Calculated properties

Task: estimate the r2SCAN+D3(BJ) result for C20H16Br2 (P-1) (at 1.5 GPa).
Answer: volume 9.3 Å³/atom
Measurements on C20H16Br2 (P-1) at ambient pressure find a volume of 10.60 Å³/atom (133 K, diffraction).

Q: What does HSE12 give for intermetallic Ag8Ni (I4/mmm) (-1.5% biaxial strain in the (001) plane)?
A: The volume is 16.8 Å³/atom.

Task: estimate the hybrid DFT (HSE06) result for CoMoAs2 (cobalt molybdenum arsenide) (P6_3/mmc).
Answer: volume 14.5 Å³/atom

Q: What does r2SCAN+SOC give for intermetallic LaLiIn5 (P4/mmm)?
A: The volume is 25.4 Å³/atom.

Q: What does PET-MAD-S 1.6 (machine-learned potential) give for AsCs2F6Na (Fm-3m)?
A: The volume is 17.4 Å³/atom.

Task: estimate the PET-OMat-S (machine-learned potential) result for intermetallic Ru2AgCu3 (Amm2).
Answer: volume 13.8 Å³/atom

Q: What does DFT (PBEsol) give for Ca3Al3Ge2NbO14 (P321)?
A: The volume is 12.1 Å³/atom.

Task: estimate the hybrid DFT (HSE06) result for NbNiSi3 (niobium nickel silicide) (Cmmm).
Answer: volume 14.1 Å³/atom

Q: What does DFT (PBEsol) give for Ga2S3 (gallium(III) sulfide) (I4_1md) (+1% uniaxial strain along [001])?
A: The volume is 24.5 Å³/atom.
Experiment gives unstrained Ga2S3 (Cc) a volume of 21.34 Å³/atom (294 K, diffraction).

Q: What does r2SCAN-L give for ScAgO2 (scandium silver oxide) (P6_3/mmc)?
A: The volume is 13.9 Å³/atom.

Task: estimate the rev-vdW-DF2 result for ordered BCl1.5I1.5 (P-6) (at 1 GPa).
Answer: volume 30.9 Å³/atom

Task: estimate the DFT (PBEsol) result for ordered Ta0.1Nb0.9 (P4/mmm) (+2% biaxial strain in the (001) plane).
Answer: volume 17.7 Å³/atom

Q: What does DFT (PBEsol) give for TiO2 (P63/mmc) (at 6 GPa)?
A: The volume is 22.9 Å³/atom.
As measured, TiO2 (P42/mnm) at ambient pressure has a volume of 10.41 Å³/atom (diffraction).

Task: estimate the hybrid DFT (HSE06) result for GeS2 (germanium disulfide) (P4_12_12).
Answer: volume 24.3 Å³/atom
Experimentally, GeS2 (I-42d) has a volume of 22.88 Å³/atom (diffraction).

Task: estimate the LAK result for GeSc4Te3 (Pm-3m).
Answer: volume 25.3 Å³/atom

Q: What does r2SCAN+D3(BJ) give for hexagonal barium fluoride?
A: The volume is 16.5 Å³/atom.
As measured, BaF2 (Fm-3m) has a volume of 19.86 Å³/atom (diffraction).

Task: estimate the DFT (r2SCAN) result for InLaSeTe (R3m).
Answer: volume 34.8 Å³/atom

Task: estimate the MACE-MPA-0 (machine-learned potential) result for intermetallic CoCuAl12 (R-3).
Answer: volume 15.2 Å³/atom

Q: What does MS-PBEl give for Cd3Zn3Se5Te (P3m1)?
A: The volume is 27.2 Å³/atom.

Q: What does DFT (r2SCAN) give for cubic rubidium cadmium chloride?
A: The volume is 28.4 Å³/atom.
In the lab, RbCdCl3 (Pnma) shows a volume of 26.90 Å³/atom (diffraction).

Q: What does OFR2 give for WAs2 (tungsten diarsenide) (Pa-3)?
A: The volume is 19.5 Å³/atom.

Task: estimate the DFT (r2SCAN) result for beta-lutetium pyrosilicate.
Answer: volume 12.5 Å³/atom
In experiments on it, the volume is 12.51 Å³/atom (293 K, diffraction).

Task: estimate the MACE-MPA-0 (machine-learned potential) result for BaCaCu4O6 (barium calcium copper oxide) (Pmm2).
Answer: volume 14.2 Å³/atom

Task: estimate the MACE-MPA-0 (machine-learned potential) result for intermetallic Ca2NiAu3Ga4 (P-4m2) (+2.4% biaxial strain in the (100) plane).
Answer: volume 20.3 Å³/atom